Computed values

TaNbRu₂ (space group P4/mmm) by MACE-MPA-0 (machine-learned potential) -> elastic constant C44 42.53 GPa, Poisson's ratio ν_H in the Hill approximation 0.354, v_L (polycrystal) 4.874 km/s, transverse wave speed c_T in a polycrystalline solid 2.317 km/s, θ_D from the mean sound velocity 306.6 K
Nb₂V₂CN₃(100) surface (space group Imm2), 4.3 Å film by GGA-PBEsol -> surface energy 3.2 J m-2
MgZnO2 (space group Cm), (010) surface, 5.0 Å film by MACE-MPA-0+D3(BJ) (machine-learned potential) -> surface energy 1.5 J m-2
CdHg₂Zn₃Se₃Te₃ (space group P31m) by GGA-PBEsol -> theoretical density 6.516 g/cc, average nearest-neighbor distance ⟨d_NN⟩ 2.591 Å, cell parameter a 7.399 Å, unit-cell parameter c 7.146 Å, mean Hg–neighbor distance (4 nearest neighbors) 2.728 Å, mean Cd–neighbor distance (4 nearest neighbors) 2.713 Å
VZrCN (space group P3m1) by r²SCAN -> N(E) within ~0.4 eV of E_F 0.443 states/eV per atom, degree of spin polarisation around E_F 11.25 %, largest single-site spin moment (m_max) 0.714 μB
Cs₂PdPt₂S₄ (space group C2/m) by DFT-LDA -> theoretical band gap 1.2 eV
MgScSe₂I(100) surface (space group I4̄m2), 6.4 Å film by MACE-MPA-0 (machine-learned potential) -> surface energy 0.4 J m-2
scheelite zirconium orthogermanate(001) surface, 5.3 Å film by optB88-vdW (remark: doubtful: it includes the strain energy of another functional's geometry) -> surface energy 1.2 J m-2
CoNi2Si6 (space group P-3m1), neutral Si vacancy (next to 1 Co and 3 Ni), 36-atom cell, from the pure elements by SevenNet-0 (machine-learned potential) -> energy of formation 0.6 eV
Ga₃Al₃N₅P (space group P3m1), neutral aluminum self-interstitial, 36-atom cell, from the pure elements by GGA-PBEsol -> energy of formation 3.1 eV
AlGa₃N₄ (space group P3m1), sulfur atom occupying a nitrogen lattice site (site 4 of 4), 1 in 16 by SevenNet-l3i5 (machine-learned potential) -> ΔE_sub 1.5 eV
Hf₄ZrN₅ (space group C2/m), neutral interstitial hydrogen, 30-atom cell, from the pure elements by GGA-PBEsol -> energy of formation 1.3 eV
In₂Ga₂Se₃Te (space group P3m1) by PBE0 -> theoretical maximum gap around the Fermi energy 1.510 eV, theoretical E_gap (HOMO-LUMO) 1.510 eV
fluorite-type platinum dialuminide, neutral platinum vacancy, 48-atom cell by GGA-PBEsol -> mean outward NN displacement Δr around the defect -0.014 Å, max. displacement of host atoms 0.038 Å
chalcopyrite magnesium germanium diphosphide by PBEsol+D3 -> volume 22 A^3/atom
GaAlAsSb (space group Pmm2) by PBE+D3 -> theoretical E_gap (HOMO-LUMO) 0.163 eV
BiInS₃, tin atom occupying an indium lattice site in a sheet, 1 in 7 by DFT-LDA (remark: doubtful) -> CBM depth below vacuum 5.4 eV
Ga4AsP3 (space group P-43m), Ge substituting for As, 1 in 4 by PET-OMAD-S (machine-learned potential) -> ΔE_sub 1.2 eV
InAlN2 (space group I-42d), neutral N vacancy, 32-atom cell by r²SCAN -> max. displacement of host atoms 0.197 Å
ReVS₃Te (space group Pmn2₁) by DFT-LDA (remark: doubtful: the gap is so narrow that the bands may be inverted) -> average electron effective mass 0.49 m_0
CuSc (space group Cmcm) by GGA-PBEsol -> theoretical band gap 0.0 eV [experiment: CuSc (CsCl type, Pm-3m): band gap 0 eV (a metal, no gap)]
fluorite-type cobalt disilicide by DFT-LDA -> volume 12 A^3/atom [experiment: volume 12.87 Å³/atom (diffraction)]
WMoN(110) surface (space group P2/m), 7.4 Å film by GGA-PBEsol -> work function Φ 4.1 eV
diamond-cubic Ge (space group Fd-3m) by RPBE -> volume 25 A^3/atom [experiment: volume 22.64 Å³/atom (298 K, diffraction)]